Calculated properties

According to r²SCAN, ordered Cd0.375Zn0.625O [P3m1, no. 156] has a volume of 13.3 Å³/atom.

According to r²SCAN, C40 VSi2 has a volume of 12.5 Å³/atom. Experimentally, it has a volume of 12.82 Å³/atom (diffraction).

According to TM, fluorite CaF2 has a volume of 13.5 Å³/atom. Measurements on it find a volume of 13.58 Å³/atom (diffraction).

According to Hartree-Fock, SrAgAsO4 [Cmcm, no. 63] has a shear modulus (Hill average) of 32.78 GPa, a Young's modulus (Hill average) of 85.43 GPa, a Poisson's ratio (Hill average) of 0.303, a longitudinal speed of sound in a polycrystal of 4.839 km/s, a transverse speed of sound in a polycrystal of 2.573 km/s and an elastic Debye temperature of 339.5 K.

At the PET-OMat-S (machine-learned potential) level, Ca2EuLa3Zn3In3 [Imm2, no. 44] shows a transverse speed of sound in a polycrystal of 1.849 km/s and an elastic Debye temperature of 200.5 K.

According to BEEF-vdW, PtAg3 [P4/mmm] has a density of states within about 0.2 eV of the Fermi level of 0.370 states/eV per atom and a mean Fermi velocity of 8.353 10⁵ m/s.

According to GFN1-xTB (tight binding), β-Sn [I41/amd] has a lowest optical phonon at the zone centre (negative if imaginary) of -56.25 cm⁻¹.

At the PET-MAD-S 1.6 (machine-learned potential) level, MgZr2Au [P4mm, no. 99] shows an elastic constant C44 of 55.87 GPa, a Poisson's ratio (Hill average) of 0.325, a longitudinal speed of sound in a polycrystal of 3.816 km/s, a transverse speed of sound in a polycrystal of 1.945 km/s and an elastic Debye temperature of 235.4 K.